Simulation summary

[PBEsol] CsCl-type AuLu: density = 14.69 g/cm³, mean distance to the nearest neighbour = 3.011 Å, lattice constant a = 3.477 Å, mean distance from the Lu site to its 8 nearest neighbours = 3.011 Å; vs experiment: a = 3.495 Å (CsCl type, 298 K)
[r2SCAN] rock-salt NaBr (space group Fm-3m), -1% biaxial strain in the (110) plane: volume = 26 Å³ per atom; vs experiment: unstrained NaBr (Fm-3m): volume 26.65 Å³/atom (305 K, diffraction)
[LDA] hafnon (HfSiO4): computed band gap = 5.3 eV; vs experiment: HfSiO4 (amorphous): band gap 6.0 eV
[MS2] WV (space group #221): volume = 14 Å³ per atom
[r2SCAN] NaIn2 (space group Fd-3m) (remark: without LO-TO splitting): highest zone-center phonon = 187 cm⁻¹
[PET-OMAD-S (machine-learned potential)] YCu (space group R-3m): elastic constant C44 = 31.94 GPa, Poisson's ratio (Hill average) = 0.299, longitudinal speed of sound in a polycrystal = 4.316 km/s, transverse speed of sound in a polycrystal = 2.312 km/s, elastic Debye temperature = 282.9 K; vs experiment: YCu (Pm-3m): Poisson's ratio 0.3 (from measured elastic constants); YCu (Pnma): Debye temperature 260 K (calorimetric, calorimetry 2-80 K)
[vdW-DF2] TiZr2C3 (space group #164): formation energy = -1.0 eV per atom
[PBE] LiF (space group Fm-3m), -0.5% biaxial strain in the (111) plane: energy relative to the unstrained cell = 0.182 meV/atom, mean in-plane stress, positive in tension = -0.676 GPa
[PBEsol] tetragonal InTlSe2 (space group #140): lattice constant a = 7.987 Å, lattice constant c = 6.814 Å, density = 7.290 g/cm³, mean distance to the nearest neighbour = 2.817 Å; vs experiment: a = 8.084, c = 6.844 Å (TlSe type, 298 K, X-ray powder diffraction), density 7.18 g/cm³ (tetragonal, single crystal, 293 K)
[AM05] BSb (space group #216): mean electronic relative permittivity = 11.20, long-wavelength refractive index (mean over directions) = 3.346, birefringence (extraordinary less ordinary index) = 0.000
[PBEsol] B3 BeTe, +1% uniaxial strain along [111], other dimensions held: electron effective mass = 0.34 electron masses
[revPBE] alpha-CsCl (space group Pm-3m): computed smallest direct gap = 5.529 eV; vs experiment: band gap 8.2 eV